r²SCAN predicts that brannerite-type zinc metavanadate ((010) biaxial strain, ε = +3%) has a calculated smallest direct gap of 2.651 eV. In the lab, unstrained ZnV2O6 (C2/m) shows a smallest direct gap of 2.6 eV (powder, diffuse reflectance).
GGA-PBEsol predicts that TaCu6Al5 in Cmmm, No. 65 (biaxially strained by +2.4% in the (001) plane, cell otherwise fixed) has a density of states within about 0.4 eV of the Fermi level of 0.409 states/eV per atom, an energy relative to the unstrained cell of 12.70 meV/atom and a mean in-plane stress, positive in tension of 5.953 GPa.
SCAN gives CoIn2 in Fm-3m, No. 225 (lattice fixed to that of PdIn2) a net magnetic moment of 0.65 μB per atom.
HSE06@PBE predicts that Sr2SbTaO6 in C2/m (at 6 GPa) has a calculated smallest direct gap of 2.388 eV.
r²SCAN gives alpha-tantalum hemicarbide in P-3m1, No. 164 a lattice constant a of 3.114 Å, a lattice constant c of 4.945 Å, a density of 14.95 g/cm³, a mean distance to the nearest neighbour of 2.192 Å, a shortest distance from C to its first shell of neighbours of 2.192 Å and a longest distance from C to its first shell of neighbours of 2.192 Å. In experiments on it, a = 3.104, c = 4.941 Å (Mo2C type, pseudohexagonal) and the density is 15.1 g/cm³ (298 K).
WC predicts that Fe2WCSn in P4/mmm, No. 123 has a net magnetic moment of 0.71 μB per atom.
optPBE-vdW gives NbAu6Ag in C2/m, No. 12 a formation energy of -0.05 eV per atom.
PBEsol+D3 gives SrCu2S2 in I4/mmm, No. 139 a calculated band gap of 0.89 eV.
GGA-PBEsol predicts that ZnC2N2S2 in C2/c has a volume of 17.2 Å³ per atom.
rMS-RPBEl gives In2Sc3Ga2As7 in I4mm, No. 107 (remark: doubtful: it includes the strain energy of another functional's geometry) a formation energy of -0.55 eV per atom.
rVV10 predicts that Hf4Ta4TeSe3 in I4mm, No. 107 has a bulk modulus of 60 GPa.
SevenNet-l3i5 (machine-learned potential) gives Ru6CoNi3 in P4mm, No. 99 a shear modulus (Hill average) of 82.42 GPa, a Young's modulus (Hill average) of 221.3 GPa, an elastic constant C11 of 394.6 GPa, an elastic constant C12 of 151.7 GPa, an elastic constant C13 of 186.2 GPa and an elastic constant C33 of 287.6 GPa.
r²SCAN predicts that Cu3AgZn in C2/c has a density of 9.254 g/cm³, a mean distance to the nearest neighbour of 2.582 Å, a lattice constant a of 4.544 Å, a lattice constant b of 13.31 Å, a lattice constant c of 4.554 Å and a β of the conventional cell of 108.4 °.
HSE06+D3 gives ZrPtSSe3 in Cm, No. 8 a calculated smallest direct gap of 1.761 eV and a median energy of the optical transitions of 4.195 eV.
WC predicts that Sr2RuCuZn6 in C2/m has a density of states within about 0.2 eV of the Fermi level of 0.491 states/eV per atom.
GAM gives BaVO2H in P4/mmm, No. 123 (lattice fixed to that of SrVO2H) a density of states within about 0.4 eV of the Fermi level of 0.508 states/eV per atom and a largest spin moment on one atom of 1.644 μB.
PET-OMAD-S (machine-learned potential) gives LiNbIrIn in F-43m, No. 216 a formation energy of -0.38 eV per atom.
SevenNet-0 (machine-learned potential) predicts that CdMnTe2 in Cm, No. 8 has a volume of 34.1 Å³ per atom.
WC predicts that Sr2Ca2SiGe in Imma (-1.5% biaxial strain in the (001) plane) (remark: doubtful: the gap is so narrow that the bands may be inverted) has a hole mass (harmonic mean over directions) of 0.278 m_e.
GGA-PBEsol gives Ta2O5 in C2/m (+1.2% uniaxial strain along [100]) a volume of 18.1 Å³ per atom. When unstrained Ta2O5 (Pmmm) is measured, the volume is 12.73 Å³/atom (diffraction).
r²SCAN gives BaAu4Sb2 in R-3m, No. 166 a density of states within about 0.2 eV of the Fermi level of 0.223 states/eV per atom.
GGA-PBEsol predicts that Hf6ZrTiN2 in I4/mmm has a calculated band gap of 0.00 eV.
r²SCAN gives Hf5Al2N3 in R-3m, No. 166 (-0.5% uniaxial strain parallel to [11-20]) a volume of 14.8 Å³ per atom.
r²SCAN gives cubic In2CdS4 a hole mass (harmonic mean over directions) of 0.961 m_e. When it is measured, the hole mass is 0.3 m_e.
r²SCAN predicts that CuCNO in P6_3mc, No. 186 has a volume of 12.2 Å³ per atom.
SCAN gives chalcopyrite CuBSe2 in I-42d (at 3 GPa) a volume of 16.3 Å³ per atom.
GGA-PBEsol gives SrCuSe2 in Cmcm, No. 63 a volume of 25.4 Å³ per atom.
WC predicts that PdInSn4 in P4/mmm, No. 123 has a calculated band gap of 0.00 eV.
HSE gives LaTlS2 in R-3m, No. 166 a calculated band gap of 2.69 eV.
GGA-PBEsol gives TaAl2C2 in P63/mmc a formation energy of -0.20 eV per atom.
PET-MAD-S 1.6 (machine-learned potential) gives Pt2AgSn4 in R-3m, No. 166 a bulk modulus of 82 GPa.
r²SCAN gives GeSi4C in P3m1, No. 156 (remark: doubtful: it includes the strain energy of another functional's geometry) a formation energy of 0.41 eV per atom.